Simulation summary

crystal & symmetry & theory & V/N [Å³/atom] & lab value \\
\hline
antifluorite Li2Se & - & PET-OMAD-S (machine-learned potential) & 17.5 & volume = 18.05 Å³/atom (diffraction) \\
TiMo3N4 & P-6m2, #187 & PBEsol & 9.7 & - \\